DFT results

We ran r2SCAN on CsGeI<sub>2</sub>Br (P4/mmm, #123) and found that its volume is 39.7 Å³/atom.
We ran r2SCAN on TiTaSi<sub>2</sub> (P-6m2, #187) and found that its density of states within about 0.2 eV of the Fermi level is 0.393 states/eV per atom and its mean Fermi velocity is 7.080 10⁵ m/s.
When MgSiO<sub>3</sub> (magnesium metasilicate) (R3c, #161) is calculated with PBE (remark: without LO-TO splitting), the highest zone-center phonon is 809 cm-1. Experiment gives MgSiO3 (R-3) a highest zone-centre phonon of 802 cm⁻¹ (powder, 293 K, Raman spectroscopy).
When MgZn2O3 (Cm) (+1% uniaxial strain along [010]) is calculated with HSE06@PBE, the calculated smallest direct gap is 3.136 eV. As measured, MgZn2O3 (alloy, P63mc) has a band gap of 3.99 eV (film, optical transmission).
We ran PET-OMAD-S+D3(BJ) (machine-learned potential) on Sn2Pt2S7Se (P3m1) (remark: doubtful: it relaxed to a cell whose proportions differ from the given one's by over 8%) and found that its bulk modulus is 65 GPa.
When a sheet of Sb2Se2Te (+0.75% uniaxial strain in its plane, at right angles to a shortest lattice vector) is calculated with r2SCAN, the electron affinity is 4.70 eV.
When ZrSiS (zirconium silicon sulfide) (P4/nmm, #129) is calculated with PBE, the elastic constant C44 is 84.88 GPa, the Poisson's ratio (Hill average) is 0.223, the longitudinal speed of sound in a polycrystal is 7.011 km/s, the transverse speed of sound in a polycrystal is 4.188 km/s and the elastic Debye temperature is 535.4 K.
When MgSnF<sub>4</sub> (Pmn2<sub>1</sub>, #31) is calculated with GLLB-SC (remark: doubtful), the electron effective mass is 1.58 m_e.